DFT results

Within hybrid DFT (HSE06), Zn$_{2}$Sn$_{2}$As$_{3}$Sb (C2, no. 5) is found to have a calculated minimum direct band gap of 0.448 eV.
Within hybrid DFT (HSE06), Sc$_{2}$C (R-3m, no. 166) is found to have a maximum zone-centre phonon frequency ω$_{max}$ of the modelled cell of 601.6 1/cm.
La$_{2}$InCd (P4/mmm, no. 123) was studied in DFT (r2SCAN), where its theoretical density equals 6.805 g/cm^3, its mean nearest-neighbor separation equals 3.421 Å, its lattice constant a equals 3.913 Å, its c-axis length equals 8.051 Å and its ⟨d⟩ from the Cd site to its 8 NNs equals 3.421 Å.
orthorhombic CaCl2 (Pnnm) was studied in DFT (LDA), where its cell volume per atom equals 25.6 A^3/atom. When CaCl2 (Pnnm) is measured, the volume is 28.09 Å³/atom (diffraction).
Within SCAN, SrMgAl2Ge2 (P-3m1) is found to have a calculated bandgap energy of 0.00 eV.
Nb$_{4}$W$_{3}$Mo$_{2}$ (P-3m1, no. 164) was studied in DFT (LDA), where its calculated bandgap energy equals 0.00 eV.
Within rVV10, TaMo$_{2}$S$_{5}$Se (P3m1, no. 156) is found to have a cell volume per atom of 19.3 A^3/atom.
Within hybrid DFT (HSE06), In$_{4}$NP$_{2}$As (R3m, no. 160) (at 6 GPa) is found to have a cell volume per atom of 22.0 A^3/atom.
CaMgYZn (P4mm) was studied in hybrid DFT (HSE06) (remark: doubtful: it includes the strain energy of another functional's geometry), where its ΔH$_{f}$ equals -0.19 eV per atom.
Within DFT (r2SCAN), K$_{4}$PdPtS$_{4}$ (Cm, no. 8) is found to have a cell volume per atom of 24.9 A^3/atom.
CaCuGe (P-6m2, no. 187) was studied in WC (remark: doubtful), where its N(E) within ~0.2 eV of E$_{F}$ equals 0.391 states/eV per atom and its mean carrier speed at the Fermi energy equals 6.036 10⁵ m/s.
PdAuIn$_{2}$ (P-3m1, no. 164) (+3% biaxial strain in the (0001) plane) was studied in r²SCAN-L, where its N(E) within ~0.2 eV of E$_{F}$ equals 0.427 states/eV per atom, its mean carrier speed at the Fermi energy equals 9.164 10⁵ m/s, its strain energy per atom equals 15.56 meV atom⁻¹ and its average in-plane stress (σ$_{xx}$ + σ$_{yy}$)/2 (tensile > 0) equals 3.528 GPa.
Within hybrid DFT (HSE06), ScBiS$_{3}$ (R3c, no. 161) (+1.6% uniaxial strain along [1-100], other dimensions held) (remark: without LO-TO splitting) is found to have a highest-frequency Γ mode without LO–TO splitting of 339 1/cm.
Within DFT (r2SCAN), Li$_{3}$PSSe$_{3}$ (Cm, no. 8) is found to have a frequency of the lowest Γ-point optical mode (negative values denote imaginary frequencies) of 64.18 1/cm.
YHfPt$_{4}$Ge$_{2}$ (P-6m2, no. 187) was studied in PET-OMat-S (machine-learned potential), where its elastic tensor component C$_{44}$ equals 59.15 GPa, its isotropic Poisson ratio (VRH) equals 0.350, its polycrystalline longitudinal sound velocity equals 4.066 km/s, its polycrystalline shear wave velocity equals 1.955 km/s and its Debye temperature derived from elastic moduli equals 248.7 K.
ZrTiCuIn (P4mm) was studied in hybrid DFT (HSE06), where its calculated bandgap energy equals 0.00 eV.
Au2Tl2I3Br5 (P1) (-1.5% biaxial strain in the (001) plane) was studied in r²SCAN+rVV10, where its strain energy per atom equals 1.226 meV atom⁻¹ and its average in-plane stress (σ$_{xx}$ + σ$_{yy}$)/2 (tensile > 0) equals -0.398 GPa.
Within DFT (PBEsol), SrPdH$_{6}$ (R-3m, no. 166) (-2.25% uniaxial strain along [0001]) is found to have a calculated bandgap energy of 1.56 eV.
Ti2PtAu (P4/mmm) was studied in MACE-MPA-0 (machine-learned potential) (remark: without LO-TO splitting), where its highest-frequency Γ mode without LO–TO splitting equals 232 1/cm.
Within DFT (PBEsol), TaSi (Pnma, no. 62) (-1% uniaxial strain along [001]) is found to have a calculated bandgap energy of 0.00 eV.
ScGaN$_{2}$ (Pmn2$_{1}$, no. 31) was studied in HSEsol, where its calculated bandgap energy equals 3.64 eV.
Within DFT (r2SCAN), KO8 (F222) is found to have a cell volume per atom of 15.1 A^3/atom.
Mg$_{3}$BN$_{3}$ (P4/mmm, no. 123) (+2.4% uniaxial strain along [001]) was studied in hybrid DFT (HSE06), where its calculated minimum direct band gap equals 1.671 eV.
Within DFT (PBEsol), CuAu$_{2}$Zn (I-4m2, no. 119) (remark: without LO-TO splitting) is found to have a highest-frequency Γ mode without LO–TO splitting of 168 1/cm.
Within DFT (r2SCAN), Cd$_{5}$ZnSeS$_{3}$Te$_{2}$ (Cm, no. 8) (-1% biaxial strain in the (010) plane) is found to have a strain energy per atom of 1.320 meV atom⁻¹ and an average in-plane stress (σ$_{xx}$ + σ$_{yy}$)/2 (tensile > 0) of -0.752 GPa.
Within v2-sregTM, MgTiAu$_{2}$ (P6$_{3}$/mmc, no. 194) (on the lattice of MgScAu2) is found to have a N(E) within ~0.2 eV of E$_{F}$ of 0.742 states/eV per atom.
LiO (P4$_{2}$/mnm, no. 136) (at 6 GPa) was studied in r²SCAN-L, where its cell volume per atom equals 8.6 A^3/atom. When LiO (P63/mmc) at ambient pressure is measured, the volume is 8.37 Å³/atom (diffraction).
Within PET-OMAD-S (machine-learned potential), Ga5BN6 (P3m1) is found to have a cell volume per atom of 10.5 A^3/atom.
Within MACE-MPA-0 (machine-learned potential), Al$_{4}$SnSb (P4/mmm, no. 123) is found to have a cell volume per atom of 23.1 A^3/atom.
NbRhSb (F-43m, no. 216) was studied in MS2, where its N(E) within ~0.2 eV of E$_{F}$ equals 1.395 states/eV per atom and its mean carrier speed at the Fermi energy equals 2.119 10⁵ m/s.
MgHg3SeTe3 (R3m) was studied in hybrid DFT (HSE06), where its calculated minimum direct band gap equals 0.704 eV.
Within r²SCAN+D3(BJ)-ATM, ZrIn3 (I4/mmm) (-1.2% biaxial strain in the (001) plane) is found to have a N(E) within ~0.2 eV of E$_{F}$ of 0.303 states/eV per atom, a mean carrier speed at the Fermi energy of 7.321 10⁵ m/s, a strain energy per atom of 4.224 meV atom⁻¹ and an average in-plane stress (σ$_{xx}$ + σ$_{yy}$)/2 (tensile > 0) of -2.661 GPa.